{"formula": "β-silicon nitride", "sg": "#176", "case": "(0001) face, 7.3 Å thick film", "measured": "Si3N4 (amorphous): electron affinity = 2 eV", "xc": "LDA", "electron affinity [eV]": 4.2}
{"formula": "CdSnSeTe", "sg": "#160", "case": "(11-20) face, 6.4 Å thick film", "xc": "LDA", "electron affinity [eV]": 3.8}
{"formula": "aluminum nitride (AlN)", "case": "slab cut parallel to the (0001) plane, about 15 Å thick, with indium in place of the outermost aluminum", "xc": "LDA", "electron affinity [eV]": 2.6}
{"formula": "zinc-blende ZnS", "sg": "F-43m", "case": "(110) surface, 9.5 Å film", "measured": "electron affinity = 3.8 eV ((110) face, photoemission ionisation energy minus band gap)", "xc": "r2SCAN", "electron affinity [eV]": 3.3}
{"formula": "cubic thallium iodide", "case": "(110) face, 5.9 Å thick film", "measured": "TlI (Cmcm): electron affinity = 3 eV", "xc": "HSE06@PBE", "electron affinity [eV]": 3.4}
{"formula": "SnZnSeTe", "sg": "R3m", "case": "(11-20) surface, 6.1 Å film", "xc": "PBE", "electron affinity [eV]": 4.2}
{"formula": "rock-salt GaN", "sg": "Fm-3m", "case": "(001) surface, 12.8 Å film", "measured": "GaN (P63mc): electron affinity = 4.1 eV", "xc": "PBE", "electron affinity [eV]": 4.6}
{"formula": "Zr2N2ClBr", "sg": "#160", "case": "2D sheet, 2L", "xc": "r2SCAN", "remark": "doubtful", "electron affinity [eV]": 5.1}
{"formula": "GaAlNP", "sg": "P3m1", "case": "(11-20) surface, 8.6 Å film", "xc": "LDA", "electron affinity [eV]": 3.9}
{"formula": "boron phosphide (BP)", "case": "2D sheet", "xc": "optB86b-vdW", "electron affinity [eV]": 4.3}
{"formula": "zinc-blende gallium phosphide", "case": "(110) face, 5.8 Å thick film", "measured": "electron affinity = 3.74 eV ((110) face, photoemission ionisation energy less the band gap)", "xc": "HSE06@PBE", "electron affinity [eV]": 4.7}
{"formula": "CuPt-ordered InGaSb2", "sg": "#160", "case": "(11-20) face, 6.7 Å thick film", "xc": "PBEsol", "electron affinity [eV]": 4.6}
{"formula": "trigonal lithium hexafluorozirconate", "case": "(10-10) face, 12.9 Å thick film", "xc": "PBEsol", "electron affinity [eV]": 2.0}
{"formula": "monoclinic GaAlO3", "sg": "#12", "case": "(001) face, 22.0 Å thick film", "xc": "PBE+D3", "electron affinity [eV]": 5.1}
{"formula": "InAlPAs", "sg": "#156", "case": "(11-20) face, 8.2 Å thick film", "xc": "PBEsol", "electron affinity [eV]": 3.9}
{"formula": "Al3As2Sb", "sg": "#156", "case": "(11-20) face, 4.2 Å thick film", "xc": "PBE", "electron affinity [eV]": 3.7}
{"formula": "CdHgTe2", "case": "(11-20) film, about 9 Å thick ({110} on the underlying cubic axes), with Se for the outermost Te", "xc": "HSE06", "electron affinity [eV]": 4.4}
{"formula": "magnesium metasilicate (MgSiO3)", "sg": "#12", "case": "(100) face, 20.7 Å thick film", "xc": "LDA", "electron affinity [eV]": 3.8}
{"formula": "Li3Bi", "sg": "P63/mmc", "case": "(0001) surface, 4.3 Å film", "xc": "r2SCAN+D3(BJ)", "electron affinity [eV]": 1.8}
{"formula": "Sb6SSe4Te4", "case": "sheet", "xc": "PBEsol", "remark": "doubtful", "electron affinity [eV]": 4.6}
{"formula": "TeSe", "sg": "#5", "case": "(100) face, 22.3 Å thick film", "xc": "PBEsol", "electron affinity [eV]": 4.8}
{"formula": "Al5InGa2Se8", "case": "2D sheet", "xc": "HSE06", "remark": "doubtful", "electron affinity [eV]": 3.6}
{"formula": "BiSbTe3", "sg": "R3m", "case": "sheet, 1 layer", "xc": "HSE06", "remark": "doubtful", "electron affinity [eV]": 4.1}
{"formula": "Sb2SSeTe", "sg": "#160", "case": "2D sheet, 1 ML", "xc": "LDA", "remark": "doubtful", "electron affinity [eV]": 4.8}
{"formula": "CsCl-type cesium bromide", "sg": "#221", "case": "(110) face, 12.0 Å thick film", "xc": "HSE06@PBE", "electron affinity [eV]": 1.0}
{"formula": "AlSc2N3", "sg": "#139", "case": "(001) face, 19.6 Å thick film", "xc": "LDA", "electron affinity [eV]": 3.4}
{"formula": "rutile hafnium oxide", "case": "(100) face, 12.1 Å thick film", "measured": "HfO2 (phase not stated): electron affinity = 2.7 eV", "xc": "PBEsol", "electron affinity [eV]": 3.9}
{"formula": "GeSiO4", "sg": "I41md", "case": "(110) surface, 8.6 Å film", "xc": "HSE06@PBE", "electron affinity [eV]": 5.0}
{"formula": "alpha-molybdenum trioxide", "sg": "#62", "case": "2D sheet, 1 ML", "measured": "MoO3 (Pnma): electron affinity = 6.4 eV", "xc": "PBE", "electron affinity [eV]": 6.8}
{"formula": "SnGeSb4Se4Te4", "sg": "Cm", "case": "sheet, 1 layer", "xc": "rVV10", "remark": "doubtful", "electron affinity [eV]": 4.9}
{"formula": "LiSbTe2", "sg": "#164", "case": "(10-10) face, 7.4 Å thick film", "xc": "HSE06", "electron affinity [eV]": 3.9}
{"formula": "KMgNiO6I", "sg": "#149", "case": "(11-20) face, 5.2 Å thick film", "xc": "r2SCAN", "electron affinity [eV]": 5.7}